Computed values

SnSeS4 (space group #10) by optB88-vdW (remark: doubtful) => CBM effective mass 0.32 m_e
SnSi7 (space group Amm2) by r2SCAN => volume 21.8 Å^3/atom
In2AlZn3Y3La3 (space group #44) by r2SCAN (remark: without LO-TO splitting) => top zone-centre optical mode 235 cm^-1
ordered Sn0.75Si0.25O2 (space group #65) by LAK => volume 11.0 Å^3/atom
vanadium nitride VN (space group #189) by r2SCAN => calculated energy band gap 0.00 eV [measured: VN (NaCl type, Fm-3m): band gap = 0 eV (a metal, no gap)]
calcium titanium oxide Ca2Ti3O8 (space group #12), at 15 GPa by vdW-DF-C09 => calculated direct band gap 3.070 eV
intermetallic NbNi2 (space group #191), on the lattice of MoNi2 by LAK => total magnetic moment per atom 0.00 μB/atom
cadmium mercury zinc selenide CdHgZn2Se4 (space group #82) by PBEsol => volume 25.2 Å^3/atom
indium gallium aluminum antimonide InGa2Al3Sb6 (space group #156) by BEEF-vdW => calculated energy band gap 0.00 eV
hafnium vanadium boride HfVB4 (space group #51), 2 + 2 superlattice by PBEsol => θD from the mean sound velocity 818.6 K
Ca2Pd3Au (space group R-3m) by MACE-MPA-0 (machine-learned potential) => lowest zone-center optical phonon frequency (negative if imaginary) 58.20 cm^-1
Sr3CaN4H2 (space group P1) by r2SCAN => volume 17.1 Å^3/atom
intermetallic IrAu3 (space group #139), on the lattice of IrPt3 by SOGGA => electronic density of states near the Fermi level (within about 0.2 eV) 0.965 states/eV per atom, ⟨vF⟩ 3.274 10⁵ m/s, direction-averaged ωp 5.479 eV, Drude ħω_p (ab-plane component) 5.761 eV, bare c-axis plasma frequency ωp,c 4.866 eV, orientationally averaged ρλ figure of merit 8.257 10⁻¹⁶ Ω m²
KPN2 (space group Fd-3m) by PBEsol => ε(0) 16.6
Au2BeSiTe4 (space group #82) by PBEsol => volume 26.8 Å^3/atom
beta-BeO, -1% uniaxial strain along [001] by GLLB-SC => calculated energy band gap 11.00 eV [measured: unstrained BeO (wurtzite, P63mc): band gap = 10.6 eV]